DFT results

compound; symmetry; expt.; theory; result
K2LiPSe4; Fddd; -; r2SCAN+rVV10; formation energy per atom -0.94 eV per atom
C14H19NO3S; P-1; -; r2SCAN+SOC; "hole-band spin splitting 0.00 meV; coefficient α of the SOC-induced valence-band spin splitting 0.00 eV Å; conduction-band spin splitting 0.00 meV; spin-splitting parameter α of the conduction band 0.00 eV Å"
NbGe; Cmcm; -; DFT-r2SCAN; formation energy per atom -0.38 eV per atom
ilvaite (CaFe3Si2O8(OH)); Pnma; -; r2SCAN+U; effective mass of holes in the b direction 6.4 m_0
MnPuCl5; C2/c; -; r2SCAN+U+rVV10; net spin moment 1.43 Bohr magnetons per atom
C14H10N2O; P-1; -; DFT-HSE06; calculated VBM–CBM gap 3.67 eV
SrTi3Bi4; Fmmm; -; r2SCAN+rVV10; "CIELAB lightness L* 75; CIE a* 3; CIE b* 5; CIELAB chroma 6"
YSc4S6; Cmcm; -; DFT-r2SCAN; formation energy per atom -2.22 eV per atom
Ca4Pd3; R-3m; -; DFT-r2SCAN; "plasma energy 3.23 eV; root-mean-square Fermi velocity 4.81 ×10⁵ m/s; figure of merit ρ_0λ 23.4 ×10⁻¹⁶ Ω m²; minimum plasma energy ħω_p 3.18 eV; max. plasma freq. 3.25 eV; ρ_0λ along the best axis 23.2 ×10⁻¹⁶ Ω m²"
ZrCoPt2; I4/mmm; -; r2SCAN+SOC; "magnetic anisotropy energy density 1.20 MJ/m³; magnetocrystalline energy 0.47 meV per magnetic atom; anisotropy field B_a 9.3 T; κ (magnetic hardness) 3.77; upper bound on (BH)_max 21 kJ/m³; magnetization due to electron spin 0.33 T"
Ca2AlMoO5; Cc; -; r2SCAN+U; elastic constant C46 -3.1 GPa
TlPbUCl6; P-31c; -; r2SCAN+U; "calculated direct gap E_g^dir 2.24 eV; calculated SOC-corrected band gap 1.26 eV"
La3Ag3In8; Immm; -; DFT-r2SCAN; "real part of the dielectric constant at a wavelength of 633 nm -4.3; ε_2 at 633 nm 26"
lanthanum tungsten nitride; R3c; band gap = 1.2 eV (powder); GW (G₀W₀@r2SCAN); calculated VBM–CBM gap 1.95 eV
MgTiSiO5; P1; -; DFT-r2SCAN; "titanium 3d occupation number per atom 1.9; mean energy of the filled titanium 3d states measured from the valence band edge -3.21 eV; silicon 3p occupation number per atom 0.9; mean energy of the filled silicon 3p states measured from the valence band edge -4.27 eV; oxygen 2p occupation number per atom 5.1; mean energy of the filled oxygen 2p states measured from the valence band edge -2.51 eV"
YMg11Al; C2/m; -; DFT-r2SCAN; "spectral width of the indefinite-permittivity range 0.00 eV; mean ε2 over 800–2500 nm (interband only, no Drude term) 65"
C8H11ClCoN3O5P; C2/m; -; r2SCAN+rVV10; volumetric mass density 1.88 g/cc
Y2ScCBi; P4/mmm; -; DFT-r2SCAN; "bismuth 6s band centre (filled states only, Fermi level at zero) -11.90 eV; bismuth 6p occupation number per atom 3.8; bismuth 6p band centre (filled states only, Fermi level at zero) -3.60 eV"
CaIrIn; Pnma; -; DFT-r2SCAN; "unscreened Drude plasma energy 4.22 eV; lowest principal unscreened plasma frequency 3.86 eV; lowest-energy plasmon 11.35 eV; negative of the ratio of the real to the imaginary part of the permittivity at 633 nm 0.14; α_s (opaque sample) 40 %; fraction of daylight transmitted by a 10-nm-thick film 22 %"
TaMoC; P3m1; -; DFT-r2SCAN; "tantalum electric field gradient (V_zz) -6.08 ×10²¹ V/m²; electric field gradient asymmetry η at the tantalum nucleus 0.00; magnitude of the Ta quadrupole coupling constant 466 MHz; highest zero-field quadrupole resonance frequency of the Ta nuclei 99.8 MHz; molybdenum electric field gradient (V_zz) -6.88 ×10²¹ V/m²; electric field gradient asymmetry η at the molybdenum nucleus 0.00"
Mn3S4; P-1; -; DFT-r2SCAN; "manganese 3d occupation number per atom 5.3; mean energy of the filled manganese 3d states measured from the valence band edge -3.24 eV; sulfur 3p occupation number per atom 4.9; mean energy of the filled sulfur 3p states measured from the valence band edge -3.37 eV"
K3Ca2TcO6; C2/m; -; DFT-r2SCAN; "potassium 3p occupation number per atom 5.9; mean energy of the filled potassium 3p states measured from the valence band edge -13.97 eV; technetium 4d occupation number per atom 4.6; mean energy of the filled technetium 4d states measured from the valence band edge -4.10 eV; oxygen 2p occupation number per atom 5.2; mean energy of the filled oxygen 2p states measured from the valence band edge -3.02 eV"
Ag2Zr(SeO3)2F2; Cmce; -; r2SCAN shifted to the HSE06 gap; "a-axis refractive index at 589 nm 1.98; refractive index for 589 nm light polarised parallel to the b-axis 1.98; n (E ∥ c, λ = 589 nm) 1.92"
Cs2Mg3SnAs4; Cm; -; r2SCAN+rVV10; "avg. Bader vol. (Cs) 38.7 Å3; avg. Bader vol. (Mg) 7.2 Å3; avg. Bader vol. (Sn) 25.7 Å3; avg. Bader vol. (As) 43.2 Å3"